Simulation summary

compound & symmetry & functional & remark & result & experimental value \\
\hline
C$_{14}$H$_{14}$N$_{4}$O$_{4}$ & P$\bar{1}$ & HSE06+D3 & - & atomic volume 9.4 A^3/atom & volume = 9.93 Å³/atom (298 K, diffraction) \\
boron subarsenide (B$_{6}$As) & - & DFT (LDA) & - & atomic volume 8.9 A^3/atom & - \\
Au$_{5}$Cu$_{3}$ & P4/mmm & DFT-PBEsol & - & bulk modulus 172 GPa & - \\
Zn2SbV3O8 & R-3m & DFT-r2SCAN & not the ground state & bulk modulus 161 GPa & - \\